Compound & Space group & Case & experimental value & Functional & Remark & Highest Γ-point phonon frequency [cm⁻¹] \\
\hline
RuNi3Cu2Al4 & #156 & - & - & PET-OMat-S (machine-learned potential) & without LO-TO splitting & 378 \\
Ba2RuTaO6 & Fm-3m & - & - & CHGNet 0.3.0 (machine-learned potential) & without LO-TO splitting & 692 \\
SnTi3S8 & P-4 & - & - & PBEsol & without LO-TO splitting & 444 \\
cubic aluminum monophosphide & - & (001) in-plane biaxial strain of +0.8% & unstrained AlP (zincblende, F-43m): zone-centre TO phonon 54.5 meV & PBE & without LO-TO splitting & 424 \\
SnTiS2Se2 & #156 & - & - & r²SCAN+rVV10 & without LO-TO splitting & 347 \\
Pb2AlNbO6 & #25 & - & - & MACE-MPA-0 (machine-learned potential) & without LO-TO splitting & 651 \\
Mn3HgSeSTe2 & #156 & - & - & MACE-MPA-0 (machine-learned potential) & without LO-TO splitting & 284 \\
GaAlN2 & #156 & uniaxially strained by -1% along [1-100] & - & PBEsol & without LO-TO splitting & 702 \\
HfZrSe4 & #12 & (100) in-plane biaxial strain of +1% & - & PET-OMat-S+D3(BJ) (machine-learned potential) & without LO-TO splitting & 239 \\
Al4PAs3 & Cm & - & - & PBE & without LO-TO splitting & 401 \\
AlIn & #123 & under uniaxial strain of +4.5% in the [001] direction, other dimensions fixed & - & PET-OMat-S (machine-learned potential) & doubtful: it relaxed to a cell whose proportions differ from the given one's by over 8%; without LO-TO splitting & 153 \\
B1 lanthanum monoarsenide & - & - & - & PBE & without LO-TO splitting & 121 \\
L12 TiPt3 & Pm-3m & -1.2% biaxial strain in the (001) plane & - & AM05 & doubtful: the differences between the cells may be largely numerical noise or rounding; without LO-TO splitting & 194 \\
Cs2WI6 & #225 & - & - & r2SCAN & without LO-TO splitting & 156 \\
ZrSeTe & - & nanosheet & - & PET-OMAD-S (machine-learned potential) & without LO-TO splitting & 244 \\
Al2NP & #156 & (0001) in-plane biaxial strain of -1% & - & SevenNet-l3i5 (machine-learned potential) & without LO-TO splitting & 611 \\
gallium mononitride (GaN) & #187 & - & GaN (F-43m): highest zone-centre phonon 552 cm⁻¹ & rVV10 & without LO-TO splitting & 694 \\
GeSiO4 & #65 & - & - & PBE & without LO-TO splitting & 846 \\
tetradymite-type Sb2SeTe2 & #166 & uniaxially strained by +1.5% along [11-20] & unstrained Sb2SeTe2 (rhombohedral tetradymite-type, R-3m): highest zone-centre phonon 168 cm⁻¹ (300 K, polarised micro-Raman) & LDA & without LO-TO splitting & 178 \\
sulvanite-type copper tantalum selenide & - & uniaxially strained by +1.6% along [111] & - & r²SCAN+D3(BJ) & without LO-TO splitting & 281 \\
Ni2RuCuAl2 & #115 & - & - & MACE-MPA-0 (machine-learned potential) & without LO-TO splitting & 367 \\
gallium orthoniobate (GaNbO4) & #115 & - & - & MACE-MPA-0 (machine-learned potential) & without LO-TO splitting & 656 \\
HfIn & #221 & - & - & vdW-DF-cx & without LO-TO splitting & 150 \\
MoSeTe & #160 & - & - & PBE+D3(BJ) & without LO-TO splitting & 316 \\
ZrW2 & Fd-3m & -3.6% biaxial strain in the (001) plane & - & EAM (force field) & without LO-TO splitting & 286 \\
silicon(IV) oxide (SiO2) & #15 & - & SiO2 (P42/mnm): highest zone-centre phonon 966.2 cm⁻¹ (Raman) & PBEsol & without LO-TO splitting & 1237 \\
K2SrH2I2 & #123 & at 4 gigapascals & - & PET-OMAD-S+D3(BJ) (machine-learned potential) & without LO-TO splitting & 1435 \\
Zn4SSe2Te & Amm2 & - & - & PET-OMAD-S (machine-learned potential) & without LO-TO splitting & 280 \\
Pb3C2Ge & #119 & - & - & PET-MAD-S 1.6 (machine-learned potential) & without LO-TO splitting & 457 \\
Hf3NbO8 & Amm2 & - & - & PET-OMat-S (machine-learned potential) & without LO-TO splitting & 663 \\
TaMo2ReS8 & #25 & - & - & PET-OMAD-S+D3(BJ) (machine-learned potential) & without LO-TO splitting & 465 \\
MoWS4 & #187 & - & - & PBE+D3(BJ) & without LO-TO splitting & 467 \\